First-principles data

According to DFT-r2SCAN, the Zn_Al defect (site 2 of 5) in La₂AgAl₇ in P4̄m2, no. 115 (1 out of 28) has a substitutional energy of -0.3 eV.
According to HSE12s, the (001) surface of W2P3 in C2/m (7.6 Å film) (remark: doubtful: it includes the strain energy of another functional's geometry) has a surface energy γ of 2.1 J/m^2.
According to DFT-HSE06, the (3 1 1) surface plane of RhCo₃ in Pm3̄m, no. 221 (film thickness 6.5 Å) has a DOS within ~0.2 eV of EF of 0.309 states/eV per atom, a DOS spin polarization near EF of -23.80 % and a maximum spin magnetic moment on a single atom of 2.355 Bohr magnetons.
According to DFT-PBEsol, a neutral Ta vacancy (site 3 of 3) in Ta3TiV2C6 in P3m1 (48-atom cell, from the pure elements) has a defect formation enthalpy ΔHf of 4.5 eV.
At the r2SCAN+rVV10 level, the (0 1 0) surface plane of CaSn₂Se₃ in C2/m, no. 12 (film thickness 19.0 Å) shows a VBM depth below vacuum of 5.0 eV.
At the HSE03 level, the (1 0 0) surface plane of RbNbAsO₅Cl in P4/nmm, no. 129 (film thickness 13.4 Å) shows a theoretical lowest direct bandgap of 4.571 eV.
At the SCAN+rVV10 level, N substituting for P (site 1 of 8) in Ga3Al3B2P8 in R3m (1 in 24) (remark: doubtful: it includes the strain energy of another functional's geometry) shows a substitutional energy of -0.1 eV.
According to PET-OMAD-S (machine-learned potential), Pb8Sn2Se6TeS3 in Pm has a transverse acoustic velocity vT in polycrystalline form of 1.707 km/s and a θD from the mean sound velocity of 187.6 K.
According to DFT-PBEsol, SrGeF₆ (strontium hexafluorogermanate) in R3̄m, no. 166 has a mean atomic volume of 12 Å3/atom.
At the r2SCAN+rVV10 level, Ba4Sr3CaTe8 in R-3m (remark: doubtful: it includes the strain energy of another functional's geometry) shows an E_form of -2.0 eV/atom.
At the BEEF-vdW level, the (100) surface of TaCo3 in I4/mmm (3.6 Å film) (remark: doubtful: it includes the strain energy of another functional's geometry) shows a surface energy γ of 2.8 J/m^2.
At the PBEsol+DMFT level, the Sc_Mn (q = 0) defect in Sc₂MnS₄ in Fd3̄m, no. 227 (supercell of 28 atoms) (remark: not the ground state) shows a largest long-lived d-shell local moment in the paramagnetic state of 4.744 Bohr magnetons and a maximum equal-time d-shell moment of 4.772 Bohr magnetons.
According to BEEF-vdW, a neutral Cu-on-Ge antisite in Cu2GeSTe2 in Cm (30-atom cell, from the pure elements) (remark: doubtful: it includes the strain energy of another functional's geometry) has a defect formation enthalpy ΔHf of 0.1 eV.
At the DFT-PBEsol level, Te substituting for Bi (site 2 of 2) in BaBiO3 in P-1 (1 in 6) shows a DOS within ~0.4 eV of EF of 0.100 states/eV per atom.
According to DFT-r2SCAN, the Al_W defect in W₂B (ditungsten boride) in I4/mcm, no. 140 (1 out of 16) has a substitutional energy of 0.3 eV.
According to DFT (LDA), the (111) surface of L12 TaRh3 in Pm-3m (17.8 Å film) has a DOS within ~0.2 eV of EF of 0.748 states/eV per atom.
According to DFT-HSE06, the (0 0 1) surface plane of BaAs₂P in C2/m, no. 12 (film thickness 9.0 Å) has a surface energy γ of 0.5 J/m^2.
According to DFT-r2SCAN, Hf₂PtNiSi₂ in R3m, no. 160 has a theoretical lowest direct bandgap of 1.478 eV.
According to DFT-HSE06, the Sn_Ga defect (site 2 of 4) in InGa₄AlP₆ in Pmm2, no. 25 (1 out of 8) (remark: doubtful: it includes the strain energy of another functional's geometry) has a substitutional energy of 2.2 eV.
At the SOGGA11 level, the Bi_Cr defect in MgCrO₃ in R3̄, no. 148 (1 out of 8) (remark: doubtful: it includes the strain energy of another functional's geometry) shows a substitutional energy of 3.3 eV.
At the DFT-PBEsol level, the Nᵢ (q = 0) defect in Sc₄CN in P2/m, no. 10 (supercell of 24 atoms) shows a DOS within ~0.4 eV of EF of 0.756 states/eV per atom.
At the MS0 level, the (11-20) surface of Ti4C3O in R-3m (7.6 Å film) shows an electron work function of 3.4 eV.
According to DFT-HSE06, Ba₅Sr₄ in I4/mmm, no. 139 has a theoretical band gap of 0.0 eV.
According to HSEsol, Ag₅InSn in C2/c, no. 15 has a DOS within ~0.4 eV of EF of 0.214 states/eV per atom.
According to rev-vdW-DF2, the (101) surface of Ag9Cu in P4/m (13.5 Å film) has a theoretical band gap of 0.0 eV.
At the DFT-PBEsol level, the (010) surface of Bi2Te2Se in P21/m (8.7 Å film) shows a VBM depth below vacuum of 5.3 eV.
At the DFT-HSE06 level, KBiS₂ (potassium bismuth sulfide) in P3̄m1, no. 164 shows a mean atomic volume of 28 Å3/atom. Experimentally, KBiS2 (R-3m) has a volume of 27.18 Å³/atom (293 K, diffraction).
At the DFT-HSE06 level, the (100) surface of Hf3NiGe2 in Pnma (15.9 Å film) shows a DOS within ~0.2 eV of EF of 0.400 states/eV per atom.
According to SCAN+rVV10, Hg₃InGa₂Te₃I₃ in P31m, no. 157 has an E_form of -0.4 eV/atom.
According to DFT-PBEsol, the Ga_Sn (q = 0) defect in Mg₅GaSn in P4/mmm, no. 123 (supercell of 28 atoms) has a DOS within ~0.4 eV of EF of 0.317 states/eV per atom.
According to DFT-HSE06, the Bi_Sb defect (site 1 of 2) in Zn₂Sn₂AsSb₃ in C2, no. 5 (1 out of 12) has a theoretical maximum gap around the Fermi energy of 0.327 eV and a theoretical energy gap between occupied and unoccupied states of 0.327 eV.
At the DFT-PBEsol level, the Pb_Sb defect in Nb₃Sb₂Te₅ in I4̄3m, no. 217 (1 out of 8) shows a substitutional energy of 1.1 eV.